Simulation summary

intermetallic CrFeHgZn (P4mm, No. 99), at a pressure of 8 GPa by LAK (remark: not the ground state) -> net magnetization 1.49 μB per atom
SrNi$_{2}$Nb$_{2}$O$_{9}$ (strontium nickel niobium oxide) (Aea2, No. 41) by r²SCAN -> net magnetization 0.43 μB per atom
MnZnS$_{2}$ (manganese zinc sulfide) (Cm, No. 8), +1% (010) biaxial strain by LDA -> net magnetization 0.00 μB per atom
MnBi$_{2}$Te$_{4}$ (manganese bismuth telluride) (R$\bar{3}$m, No. 166), -3% (0001) biaxial strain by rev-vdW-DF2 -> net magnetization 0.71 μB per atom
L10 FeNi, -1% (001) biaxial strain by LDA -> net magnetization 1.50 μB per atom; vs lab value: unstrained FeNi (alloy, Fm-3m): saturation moment per atom = 1.64 μB (magnetic induction)
K$_{2}$Ni$_{3}$O$_{4}$ (potassium nickel oxide) (C2/c, No. 15) by r²SCAN -> net magnetization 0.00 μB per atom
Ni (Fm-3m), -2.25% uniaxial strain along [110], other dimensions held by RPBE -> net magnetization 0.66 μB per atom; vs lab value: unstrained Ni (fcc, Fm-3m): saturation moment per atom = 0.606 μB (0 K)
TiSi$_{5}$C$_{5}$Sn (P3m1, No. 156) by rev-vdW-DF2 -> net magnetization 0.02 μB per atom